DFT results

Calculations on orthorhombic NbPt$_2$ (Immm) (on the lattice of VPt2) with DFT (PBEsol) (remark: without LO-TO splitting) yield a highest optical phonon frequency at Γ of 251 1/cm. Calculations on a two-dimensional (2D) nanosheet of tantalum diselenide (TaSe$_2$) with DFT (PBE) (remark: without LO-TO splitting) yield a highest optical phonon frequency at Γ of 252 1/cm. With DFT (PBEsol), we obtain for tetragonal CsCr$_2$P$_2$ (I4/mmm) (remark: without LO-TO splitting) a highest optical phonon frequency at Γ of 404 1/cm. Calculations on monoclinic Ti$_2$InCN$_2$ (Cm) with PET-OMat-S (machine-learned potential) (remark: without LO-TO splitting) yield a highest optical phonon frequency at Γ of 653 1/cm. With PET-OMat-S+D3(BJ) (machine-learned potential), we obtain for 1T-HfSe2 (P-3m1) (+3% shear strain between [11-20] and [0001]) (remark: without LO-TO splitting) a highest optical phonon frequency at Γ of 220 1/cm. Calculations on orthorhombic thallium(I) chloride (TlCl) (Cmcm) (+0.5% biaxial strain in the (100) plane) with DFT (PBEsol) (remark: without LO-TO splitting) yield a highest optical phonon frequency at Γ of 108 1/cm. With DFT (PBE), we obtain for orthorhombic Ga$_3$AlP$_2$Sb$_2$ (Amm2) (remark: without LO-TO splitting) a highest optical phonon frequency at Γ of 382 1/cm. Calculations on orthorhombic WMo$_3$ (Cmmm) (-4.5% uniaxial strain along [010], other dimensions held) with EAM (force field) (remark: without LO-TO splitting) yield a highest optical phonon frequency at Γ of 284 1/cm. With SevenNet-0 (machine-learned potential), we obtain for rhombohedral CrFeO$_3$ (R3c) (remark: without LO-TO splitting) a highest optical phonon frequency at Γ of 578 1/cm. With DFT (PBEsol), we obtain for cubic Li$_2$CdPb (Fm-3m) (remark: without LO-TO splitting) a highest optical phonon frequency at Γ of 290 1/cm. With r²SCAN+D4, we obtain for B2 MgAg (remark: without LO-TO splitting) a highest optical phonon frequency at Γ of 212 1/cm. With SevenNet-l3i5 (machine-learned potential), we obtain for a two-dimensional (2D) nanosheet of tin diselenide (SnSe$_2$) (+2.4% biaxial strain in its plane) (remark: without LO-TO splitting) a highest optical phonon frequency at Γ of 185 1/cm. With DFT-LDA, we obtain for monoclinic CuSbCl$_4$ (C2/m) (remark: without LO-TO splitting) a highest optical phonon frequency at Γ of 251 1/cm. With GFN1-xTB (tight binding), we obtain for zinc-blende GeC (F-43m) (+2.4% uniaxial strain along [111]) (remark: without LO-TO splitting) a highest optical phonon frequency at Γ of 596 1/cm. Calculations on monoclinic CaCdSi$_2$O$_6$ (C2/c) (on the lattice of CaZnSi2O6) with DFT (PBEsol) (remark: without LO-TO splitting) yield a highest optical phonon frequency at Γ of 1096 1/cm. With PET-OMat-S (machine-learned potential), we obtain for hexagonal Nb$_2$RuC (P6$_3$/mmc) (remark: without LO-TO splitting) a highest optical phonon frequency at Γ of 624 1/cm. Calculations on trigonal HfSSe (P3m1) with PBE+D3(BJ) (remark: without LO-TO splitting) yield a highest optical phonon frequency at Γ of 304 1/cm. With MACE-MPA-0 (machine-learned potential), we obtain for Ca2ZrHfO6 (P4/mmm) (remark: without LO-TO splitting) a highest optical phonon frequency at Γ of 828 1/cm. With MACE-MPA-0 (machine-learned potential), we obtain for rhombohedral Ca$_2$Zn$_5$O$_7$ (R3m) (remark: without LO-TO splitting) a highest optical phonon frequency at Γ of 540 1/cm. Calculations on trigonal MgIn$_2$HfO$_6$ (P-3m1) (+2.25% uniaxial strain along [11-20], other dimensions held) with DFT (PBEsol) (remark: without LO-TO splitting) yield a highest optical phonon frequency at Γ of 650 1/cm. Calculations on SnGeO4 (Cmmm) with MACE-MPA-0 (machine-learned potential) (remark: without LO-TO splitting) yield a highest optical phonon frequency at Γ of 733 1/cm. Calculations on NbF5 (I4/m) with PBE+D3(BJ) (remark: without LO-TO splitting) yield a highest optical phonon frequency at Γ of 679 1/cm. With PET-OMat-S (machine-learned potential), we obtain for trigonal GaInN$_2$ (P3m1) (at 0.5 GPa) (remark: without LO-TO splitting) a highest optical phonon frequency at Γ of 625 1/cm. With PET-OMat-S (machine-learned potential), we obtain for tetragonal SnPbSi$_{14}$ (P-42m) (remark: without LO-TO splitting) a highest optical phonon frequency at Γ of 470 1/cm. With r2SCAN meta-GGA, we obtain for tetragonal thallium gallium telluride (TlGaTe$_2$) (I4/mcm) (remark: without LO-TO splitting) a highest optical phonon frequency at Γ of 228 1/cm. Calculations on tetragonal LuScAl$_2$O$_6$ (I-42m) (on the lattice of LaScAl2O6) with SevenNet-l3i5+D3(BJ) (machine-learned potential) (remark: without LO-TO splitting) yield a highest optical phonon frequency at Γ of 734 1/cm. With Tersoff (force field), we obtain for trigonal SiGe (P3m1) (remark: without LO-TO splitting) a highest optical phonon frequency at Γ of 507 1/cm. As measured, Si0.5Ge0.5 (diamond-type random alloy, Fd-3m) has a highest zone-centre phonon of 490 cm⁻¹ (film, 300 K, Raman scattering). Calculations on Hf2ZrTiO8 (C222) (+0.5% biaxial strain in the (001) plane) with PET-MAD-S 1.6+D3(BJ) (machine-learned potential) (remark: without LO-TO splitting) yield a highest optical phonon frequency at Γ of 821 1/cm. Calculations on cubic Ba$_2$ZrSnO$_6$ (Fm-3m) with DFT (PBE) (remark: without LO-TO splitting) yield a highest optical phonon frequency at Γ of 731 1/cm. Calculations on a sheet of ZnIn2S4 (-2.4% biaxial strain in its plane) with PET-MAD-S 1.6 (machine-learned potential) (remark: without LO-TO splitting) yield a highest optical phonon frequency at Γ of 395 1/cm. With Tersoff (force field), we obtain for rhombohedral Ge$_3$Si (R-3m) (+1.5% biaxial strain in the (0001) plane, other dimensions held) (remark: without LO-TO splitting) a highest optical phonon frequency at Γ of 486 1/cm. With PET-OMAD-S (machine-learned potential), we obtain for tetragonal AuIn$_2$Sn$_2$ (I4mm) (remark: without LO-TO splitting) a highest optical phonon frequency at Γ of 116 1/cm.